PBEsol gives a neutral Al vacancy (site 1 of 5) in trigonal GaAl5N6 [#156] (cell size N_atoms = 48) (remark: doubtful: the moment doesn't fit the electron count, so bands are partly filled on this k-mesh) a calculated widest gap in the density of states around EF of 2.455 eV and a calculated E_LUMO − E_HOMO of 0.000 eV.
M06-2X predicts that HgZn3Se3Te [Pm] (remark: doubtful: differences from other cells or methods may come from unequal k-meshes, smearings or other settings) has a calculated widest gap in the density of states around EF of 3.798 eV and a calculated E_LUMO − E_HOMO of 3.798 eV.
HSE06 gives a Cl dopant on an O site (site 3 of 3) in orthorhombic LaLuSc2O6 [#44] (1/18 substitution) a calculated widest gap in the density of states around EF of 5.255 eV and a calculated E_LUMO − E_HOMO of 0.000 eV.
PBEsol+SOC gives NaRaIrH6 [F-43m] a calculated widest gap in the density of states around EF of 2.853 eV and a calculated E_LUMO − E_HOMO of 2.853 eV.
PBEsol gives a Rh dopant on an Os site in rhombohedral Li4OsH6 [#167] (1/4 substitution) a calculated widest gap in the density of states around EF of 2.064 eV and a calculated E_LUMO − E_HOMO of 0.000 eV.
r2SCAN+D3(BJ) predicts that Te substituting for Sb in Ga2AlPSb2 [Cm] (1 in 10) has a calculated widest gap in the density of states around EF of 0.956 eV and a calculated E_LUMO − E_HOMO of 0.000 eV.
HSE06 predicts that a Si dopant on an In site in orthorhombic CuHg2InS4 [#31] (1/4 substitution) has a calculated widest gap in the density of states around EF of 0.768 eV and a calculated E_LUMO − E_HOMO of 0.000 eV.
PBEsol gives Cu substituting for Zn in MgCdZnSe3 [Cm] (1 in 6) (remark: doubtful: the moment doesn't fit the electron count, so bands are partly filled on this k-mesh) a calculated widest gap in the density of states around EF of 1.059 eV and a calculated E_LUMO − E_HOMO of 0.000 eV.
Experimentally, AgAlO2 (R-3m) has a band gap of 3.2 eV (3-layer polytype, powder, diffuse reflectance). AM05 gives delafossite AgAlO2 [#166] a calculated widest gap in the density of states around EF of 1.493 eV and a calculated E_LUMO − E_HOMO of 1.493 eV.
DD-RSH-CAM gives a neutral Sc-on-Y antisite defect in monoclinic Y2Sc3InN6 [#10] (cell size N_atoms = 24) a calculated widest gap in the density of states around EF of 1.783 eV and a calculated E_LUMO − E_HOMO of 1.783 eV.
TASK predicts that a Sb dopant on a Mg site in monoclinic BaMgSiS4 [#11] (1/4 substitution) has a calculated widest gap in the density of states around EF of 1.726 eV and a calculated E_LUMO − E_HOMO of 1.309 eV.
HSE06+D3(BJ) predicts that trigonal Bi3Sb3Se2Te7 [#156] has a calculated widest gap in the density of states around EF of 0.507 eV and a calculated E_LUMO − E_HOMO of 0.507 eV.